DFT results

ZrCo₂BSi in I4mm by PBEsol => min. optical phonon freq. at Γ (imag. as negative) 170.7 cm⁻¹, 300 K lattice-scattering resistivity in the basal plane 24.91 μΩ cm, phonon-induced electrical resistivity in the c direction at 300 K 10.32 μΩ cm, electron-phonon coupling constant λ 0.273, electron mean free path λ (300 K) 7.763 nm
C11b Ti₂Pd by BEEF-vdW => calculated energy gap 0.00 eV
CdSiAs₂ in P-4m2 by LAK => E_form -0.09 eV/atom; vs observed: CdSiAs2 (I-42d): formation enthalpy = -74.5 kJ/mol
ordered Ge₀.₂₅Si₀.₇₅ in Cc, uniaxially strained by +3% along [100] by PET-OMat-S (machine-learned potential) => atomic volume 19.4 Å3/atom
B₂CSe in I-42d, in the B₂CS lattice by M05 => calculated energy gap 2.14 eV
In₂Te in Cmcm, -2% equibiaxial strain in (100) by HSE06 => atomic volume 30.3 Å3/atom
Zr₂ZnGe in P4/mmm by r2SCAN => density of states N(E) averaged over approximately EF ± 0.2 eV 0.797 states/eV per atom, ⟨vF⟩ 3.798 10⁵ m/s, directionally averaged bare plasma frequency 4.726 eV, bare in-plane plasma frequency ωp,ab 5.341 eV, ωp ∥ c 3.151 eV, direction-averaged ρλ 10.51 10⁻¹⁶ Ω m²
Ba₂CaO₃ in C2/c, shear strain of +1.2% between the [001] and [010] directions by r2SCAN => min. optical phonon freq. at Γ (imag. as negative) 46.53 cm⁻¹, ⟨ε∞⟩ 3.708, n_avg (long-wavelength limit, mean over directions) 1.926
HfTi₂C in Cmmm by PBEsol => atomic volume 15.2 Å3/atom
NbAu₂ in Immm by PET-MAD-S 1.6 (machine-learned potential) => K0 178 GPa
WRuNi₂ in P4/mmm by RPA@r²SCAN => E_form 0.02 eV/atom
Cs₂TaOBrCl₄ in I4mm by r²SCAN+D3(BJ)-ATM => calculated energy gap 2.60 eV
Y2H2SeS3 in Pm, -0.75% uniaxial strain along [010] by DD-r²SCANH => calculated energy gap 3.54 eV
Nb3AlC2 in P63/mmc by PBEsol => 300 K lattice-scattering resistivity in the basal plane 36.90 μΩ cm, phonon-induced electrical resistivity in the c direction at 300 K 71.26 μΩ cm, electron-phonon coupling constant λ 0.398, electron mean free path λ (300 K) 6.320 nm
Sn₂Ge₂STe₂Se in Pm by r2SCAN => calculated energy gap 0.64 eV
AgAl₇ in P2/m by optB88-vdW => density of states N(E) averaged over approximately EF ± 0.2 eV 0.396 states/eV per atom
ZrAl₂Si in I-4m2 by PBEsol => electron-phonon resistivity at 300 K 30.4 μΩ cm
Ta2Hf3VC3 in P3m1 by PET-OMAD-S (machine-learned potential) => E_form -0.61 eV/atom
Ag₅Sn in C2, -1% equibiaxial strain in (100) by LDA => atomic volume 16.8 Å3/atom
Zr₄PdLi in P4/mmm by r²SCAN+SOC => atomic volume 20.7 Å3/atom
CuSnF6 in P-1, -3% uniaxial strain along [010] by PBEsol => min. optical phonon freq. at Γ (imag. as negative) 100.5 cm⁻¹
Sn₄ZnS₂Se₃ in Imm2, in the Cd₄ZnS₂Se₃ lattice by r2SCAN (remark: without LO-TO splitting) => highest optical phonon frequency at Γ 305 cm⁻¹
ZnMoO4 in P2/c by LDA (remark: without LO-TO splitting) => highest optical phonon frequency at Γ 883 cm⁻¹; vs observed: highest zone-centre phonon = 878 cm⁻¹ (powder, FT-Raman)
ordered Mg₀.₈Zn₀.₂Se in R3m, P = 1.5 GPa by r2SCAN => atomic volume 24.9 Å3/atom
ZnIn₂O₄ in Imma by PBEsol => atomic volume 12.6 Å3/atom
Te in P3₁21, uniaxially strained by +0.5% along [0001] by PET-OMat-S (machine-learned potential) => min. optical phonon freq. at Γ (imag. as negative) 78.14 cm⁻¹
AlGaS₂Se in Cm by r2SCAN => atomic volume 22.9 Å3/atom
La₂Zr₂O₅S₂ in I4/mmm, P = 6 GPa by r2SCAN => min. optical phonon freq. at Γ (imag. as negative) 53.61 cm⁻¹
RhSn₂ in Fm-3m, biaxially strained by +2% in the (001) plane, cell otherwise fixed by HSE06 => min. optical phonon freq. at Γ (imag. as negative) 126.8 cm⁻¹
Ta₅Cu in Cmmm by PBEsol => min. optical phonon freq. at Γ (imag. as negative) 80.93 cm⁻¹, electron-phonon coupling constant λ 0.921, electron mean free path λ (300 K) 2.435 nm
Pt₃Ag₂Cu in P-3m1 by PBEsol => electron-phonon resistivity at 300 K 3.6 μΩ cm
Pb₂ZnSSe₂ in P3m1 by PBEsol => E_form -0.41 eV/atom